Calculated properties

With DFT-PBEsol, we obtain for CuLi$_2$Sn (space group F-43m) a lattice constant a of 6.215 Å, a mass density of 5.426 g/cm^3 and a nearest-neighbor distance averaged over all atoms of 2.691 Å. In the lab, CuLi2Sn (F-43m) shows a = 6.279 Å (powder X-ray diffraction).

With r2SCAN+D3(BJ)-ATM, we obtain for ordered Sr$_{0.5}$Ba$_{0.5}$O$_2$ (space group C2/m) an enthalpy of formation of -2.1 eV per atom.

With rVV10, we obtain for OPt$_2$STe$_2$ (space group Cm) a V/N of 20 Å^3/atom.

With DFT-PBEsol, we obtain for Mo$_4$O$_{16}$Pb$_3$Sn (space group R3) an ε(0) of 18.